First-principles data

Mg5 O8 Ti3 (20-21) surface [P-6m2] | r²SCAN (remark: may be polar) | γ_surf: 1.54 J/m^2
B2 C2 Mg1 O12 Sn2 [R-3] | r²SCAN+rVV10 | magnetic moment: 0.00 μ_B/atom
BiCuS2 [C2/m] | r²SCAN+D4 | bulk modulus B_0: 47 GPa
Li3 Mg5 O32 Si2 Ti14 [P1] | r²SCAN+U | volume per atom: 10.8 Å³/atom
Au5Zn [C2/m], (001) surface | LDA | work function Φ: 5.63 eV
TlGaO2(OH)2 [P21/m], (100) surface | r²SCAN+rVV10 | semilocal ionisation potential IP = E_vac − E_V: 7.41 eV | electron affinity χ from a semilocal functional: 5.76 eV
B1 O6 Rh3 [Pnma] | r²SCAN | rigidity modulus: 107 GPa | Young's modulus: 279 GPa
aluminum nitride (AlN) | r²SCAN | volume per atom: 10.4 Å³/atom; vs experiment: volume 10.43 Å³/atom (diffraction)
Bi2 S1 Se2 (0001) surface [R-3m] | r²SCAN | γ_surf: 0.04 J/m^2
Sb3TeBr7 [P3m1] | HSE06 | calculated smallest valence-to-conduction band separation at the same k-point: 2.53 eV | calculated band-gap energy (incl. SOC): 2.07 eV
Mg1 Ni1 O2 [C2/m] | r²SCAN+U | mass per unit volume: 5.19 g/cm^3 | energy relative to the most stable decomposition products: 2 meV per atom
N4 Sc3 Zr1 [I4/mmm] | r²SCAN | bulk modulus B_0: 228 GPa